compound & space group & case & functional & remark & result & experimental value \\
\hline
LiCuPO$_3$F & Pnma & - & HSE & - & calculated VBM–CBM gap 4.35 eV & - \\
post-perovskite sodium nickel fluoride & - & - & r²SCAN & - & mass per unit volume 4.20 g cm⁻³; energy above the lowest-energy combination of other phases 15 meV/atom; atomization energy per atom 4.23 eV per atom & - \\
W$_2$MoN$_5$ & C222$_1$ & - & r²SCAN & - & net spin moment 0.00 Bohr magnetons per atom & - \\
Be$_5$SiP$_2$ & I$\bar{4}$m2 & - & r2SCAN+rVV10 & - & mass per unit volume 2.19 g cm⁻³; atomization energy per atom 4.01 eV per atom & - \\
W$_2$Fe$_6$C & Pmmm & - & r²SCAN & - & K$_0$ 210 GPa & - \\
CrO$_{4}$Ru & P2/c, monoclinic & - & r2SCAN+U & - & heat of formation -1.70 eV per atom & - \\
Ti$_5$Fe$_4$Ru & P4/m & - & r²SCAN & - & K$_0$ 210 GPa & - \\
K$_2$Nb$_5$O$_9$ & P4/mmm & - & r²SCAN & - & volume per atom 12.9 A^3/atom & - \\
Co$_2$Ni$_3$B$_2$ & C2/c & - & r²SCAN & the magnetic order is undecided & net spin moment 0.45 Bohr magnetons per atom & - \\
YNbPd$_2$Se$_5$ & P2$_1$/c & - & r2SCAN+rVV10 & the magnetic order is undecided & maximum atomic magnetic moment μ$_{max}$ 0.32 μB; magnetization 0.00 T; absolute spin polarisation at the Fermi level 0.00 %; FM stabilisation energy against the most favourable competing order -3 meV per magnetic atom & - \\
La$_2$Pd$_{17}$ & R$\bar{3}$m & - & r²SCAN & - & volume per atom 17.1 A^3/atom & - \\
CsCoFeO4 & Cm & - & HSE & - & net spin moment 0.00 Bohr magnetons per atom & - \\
GdY3RuI5 & Aem2 & - & r²SCAN & - & shear modulus G 14 GPa; elastic modulus (E) 35 GPa & - \\
Bi$_3$InTe$_6$ & P$\bar{3}$m1 & - & r2SCAN+rVV10 & - & volume per atom 33.2 A^3/atom & - \\
quadruple perovskite CaCu3Fe4O12 & Im-3 & - & r2SCAN+U & - & net spin moment 0.00 Bohr magnetons per atom & - \\
Ga$_2$O(CN$_2$)$_2$ & P4$_2$/mnm & - & r2SCAN+rVV10 & - & calculated VBM–CBM gap 2.30 eV & - \\
SrCaFeNbO6 & Cc & - & r²SCAN & - & shear modulus G 82 GPa; elastic modulus (E) 208 GPa & - \\
TiWN$_3$ & C2/m & - & r²SCAN & - & volume per atom 11.0 A^3/atom & - \\
ZnTe & F-43m & - & r2SCAN+rVV10 & - & shear modulus G 25 GPa; elastic modulus (E) 65 GPa & shear modulus = 23.4 GPa, Young's modulus = 64 GPa (zincblende, isotropic polycrystal average) \\
VO2 & C2/c & - & r2SCAN+U & - & maximum atomic magnetic moment μ$_{max}$ 0.86 μB; magnetization 0.39 T; FM stabilisation energy against the most favourable competing order 25 meV per magnetic atom & - \\
Sc$_3$Si$_4$Bi$_3$ & P4/mmm & - & r2SCAN+rVV10 & - & volume per atom 21.9 A^3/atom & - \\
(0001)-oriented FePtGa surface & P6$_3$/mmc & - & r²SCAN & - & E$_{surf}$ 1.15 J/m2 & - \\
Ti$_4$Te$_5$ & C2/m & - & r2SCAN+rVV10 & - & volume per atom 24.4 A^3/atom & - \\
Ni$_2$Pd$_3$ & R$\bar{3}$m & - & GGA-PBEsol & - & maximum atomic magnetic moment μ$_{max}$ 0.87 μB; magnetization 0.44 T; absolute spin polarisation at the Fermi level 78 %; FM stabilisation energy against the most favourable competing order 16 meV per magnetic atom & - \\
Li$_2$Hf$_4$V$_3$N$_9$ & C2/m & - & r²SCAN & - & maximum atomic magnetic moment μ$_{max}$ 1.17 μB; magnetization 0.00 T & - \\
Co$_2$Pd$_6$B & Fm$\bar{3}$m & - & r²SCAN & - & maximum atomic magnetic moment μ$_{max}$ 2.48 μB; magnetization 0.00 T; absolute spin polarisation at the Fermi level 0.00 %; FM stabilisation energy against the most favourable competing order -78 meV per magnetic atom & - \\
TiTaBi$_2$ & C2/m & - & r2SCAN+rVV10 & - & heat of formation -0.09 eV per atom & - \\
Ti$_4$Ru$_3$Cu$_3$ & P2$_1$/m & - & r²SCAN & - & volume per atom 13.7 A^3/atom & - \\
Hf$_3$O$_5$(O$_2$) & Immm & - & r2SCAN+rVV10 & - & volume per atom 10.9 A^3/atom & - \\
KAl$_{23}$O$_{34}$ & Amm2 & - & r2SCAN, harmonic & - & r2SCAN wavenumber of the lowest Γ-point optical phonon (negative when imaginary) 39 cm-1; r2SCAN maximum zone-center phonon frequency without the nonanalytic correction 1070 cm-1; DFT (r2SCAN) frequency of the lowest-lying period-doubling lattice mode (imaginary taken as negative) -87 cm-1; r²SCAN minimum phonon frequency (negative if imaginary, otherwise set to 0) -87 cm-1; maximum phonon wavenumber at the r2SCAN level 1083 cm-1 & - \\
NiMnTe3 & P3m1 & - & r2SCAN+rVV10 & - & mass per unit volume 7.18 g cm⁻³; energy above the lowest-energy combination of other phases 27 meV/atom; atomization energy per atom 3.52 eV per atom; density of states at the Fermi level 0.32 per eV per atom & - \\
Mn2FeCuN & P4/mmm & (111) surface & r²SCAN & - & E$_{surf}$ 1.90 J/m2 & - \\